FeRh3AsP2 in Pnma
functional: PBE
lattice constant a: 11.55 Å
lattice constant b: 3.358 Å
lattice constant c: 10.12 Å

MoSSe in P3m1
functional: HSE06@PBE
computed band gap: 0.97 eV
measured: MoSSe (P3m1): optical gap 1.68 eV (film, 1 layer, photoluminescence)

HgGaAlO₄ in R3m, [112̄0]–[0001] shear strain: +1.5%
functional: PBEsol
remark: doubtful: the cells may differ in a second way, such as a distortion that only some of them made, so their differences needn't come from the stated change
mean electron effective mass: 0.30 electron masses

TiB₂ in P6/mmm, in the HfB₂ lattice
functional: PW91
computed band gap: 0.00 eV
measured: unstrained TiB2 (P6/mmm): band gap 0 eV (a metal, no gap)